* rhombohedral CrFeO₃ in R3̄, Cd incorporated on the Fe sublattice, 1 in 8: DFT (r2SCAN) length of lattice vector a 5.033 Å, cell parameter along the c axis 13.67 Å, average distance from the impurity site to the 3 nearest atoms 2.115 Å, relative change in volume per atom 1.600 %
* monoclinic Sr₄Hf₂ZrSnO₁₂ in P2/m: DFT (PBE) volume 14.1 Å³/atom
* TiTaSi4 in C2/m, (110) surface, 10.2 Å film: PET-MAD-S 1.6 (machine-learned potential) surface energy γ 2.14 J m-2
* TiO₂(B) in C2/m, (110)-oriented surface, 7.2 Å film: DFT (PBE) IP 7.31 eV [expt.: TiO2 (P42/mnm): ionisation energy = 8 eV ((110) face)]